LuAuO2 (R-3m) / HSE06 / calculated band gap 3.6 eV
CaIrIn₂ (Cmcm) / SevenNet-l3i5 (machine-learned potential) / volume 23 Å³ per atom
Pt2Fe5Pd3 (P2/m) / TM / calculated band gap 0.0 eV
MoRh₆Ga (P4/mmm), under uniaxial strain of +1.2% in the [100] direction / SevenNet-0 (machine-learned potential) / volume 15 Å³ per atom
CsRbO2 (C2), C2 order with 62% unlike pairs / PBEsol / volume 24 Å³ per atom
C22H18B2 (P21/c), at 4 GPa / vdW-DF2 / hole mass (harmonic mean over directions) 2.422 m_e
NaIrF₆ (R-3m) / PBEsol / energy of formation -1.8 eV per atom
manganese (P6₃/mmc), at 10 gigapascals / LDA / density of states within about 0.2 eV of the Fermi level 1.308 states/eV per atom
Mg2CuAlS4 (I-42m) / r²SCAN / calculated smallest direct gap 2.627 eV
V₂Sn (I4/mmm) / mBEEF / density of states within about 0.2 eV of the Fermi level 0.648 states/eV per atom / mean Fermi velocity 3.238 10⁵ m/s
LuBiO₄ (P2₁/c) / PBEsol / elastic Debye temperature 313.3 K
FePt₅ (P4/mmm) / r²SCAN / density of states within about 0.2 eV of the Fermi level 1.140 states/eV per atom / spin polarisation near the Fermi level -15.65 % / shear modulus (Hill average) 73.71 GPa / Young's modulus (Hill average) 201.3 GPa / elastic constant C11 412.5 GPa / elastic constant C12 138.4 GPa
Mo₁₀Si₆C (P-31m) / SG4 (remark: doubtful: it includes the strain energy of another functional's geometry) / energy of formation -0.5 eV per atom
Hf₄Zr₂FeAs₂ (Amm2) / MACE-MPA-0 (machine-learned potential) / volume 19 Å³ per atom
fcc Fe (Fm-3m), -0.5% uniaxial strain along [110] / AM05 / volume 11 Å³ per atom [measured: unstrained Fe (Fm-3m): volume = 11.89 Å³/atom (diffraction)]
BeK₂F₄ (I-42m) / PET-MAD-S 1.6 (machine-learned potential) / volume 17 Å³ per atom [measured: BeK2F4 (Pnma): volume = 14.41 Å³/atom (diffraction)]
NbGe (Immm) / r²SCAN / density 7.794 g/cm³ / mean distance to the nearest neighbour 2.580 Å / lattice constant a 3.428 Å / lattice constant b 5.195 Å / lattice constant c 7.922 Å / mean distance from the Nb site to its 6 nearest neighbours 2.691 Å
Mg₂PdAl (P6₃/mmc) / HSE06 (remark: without LO-TO splitting) / top optical phonon 319 cm⁻¹
MoCu₃RuNi₃ (Pmm2) / vdW-DF / density of states within about 0.4 eV of the Fermi level 1.128 states/eV per atom
BeHg3Te3S (R3m) / PBEsol / energy of formation -0.2 eV per atom
FeCo2Rh (Pnma) / r²SCAN (remark: doubtful: it includes the strain energy of another functional's geometry) / energy relative to the I-4m2 structure 52.55 meV/atom
Ru₃Ni₂Cu (P4mm), under biaxial strain of -0.75% in the (001) plane / PET-OMAD-S (machine-learned potential) / volume 12 Å³ per atom
Ru₃Pt (Imm2), at the lattice parameters of Ru₃Ni / r²SCAN / density of states within about 0.2 eV of the Fermi level 0.925 states/eV per atom / mean Fermi velocity 4.435 10⁵ m/s / shear modulus (Hill average) 198.8 GPa / Young's modulus (Hill average) 522.7 GPa / Poisson's ratio (Hill average) 0.315 / longitudinal speed of sound in a polycrystal 6.757 km/s
Ga₃Al₄P₆As (R3m) / optB88-vdW (remark: doubtful: it includes the strain energy of another functional's geometry) / energy of formation -0.6 eV per atom
La2Pt5Si2 (P4/mmm) / HSEsol / calculated band gap 0.0 eV
yttrium pentaphosphide (P2₁/m), under uniaxial strain of +2% in the [100] direction / HSE06 / calculated smallest direct gap 1.364 eV / energy relative to the unstrained cell 2.688 meV/atom / uniaxial stress, positive in tension 1.944 GPa
CaSnCl₄ (C2/m) / RS-DDH / calculated smallest direct gap 4.804 eV
C₂H₇N₃S₂ (P-1), at 1 gigapascals / rVV10 / mean electron mass 1.63 electron masses
Ti2Al3Pt3 (R-3m) / PBEsol / bulk modulus 168 GPa
Gd₂Pd₆In (P-3m1) / SOGGA / spin polarisation near the Fermi level -0.49 % / largest spin moment on one atom 6.808 μB
NaAc2FeSe6 (Fm-3m) / r²SCAN+rVV10 (remark: doubtful) / spin polarisation near the Fermi level -27.45 %
LaHfSbO₆ (P312), under biaxial strain of +1% in the (11-20) plane / r²SCAN / onset of strong absorption (10 per μm) 4.948 eV / reflectance at 589 nm 10.94 % / refractive index at 589 nm 1.988 / extinction coefficient at 589 nm 0.000 / refractive index at 193 nm 2.297 / extinction coefficient at 193 nm 0.475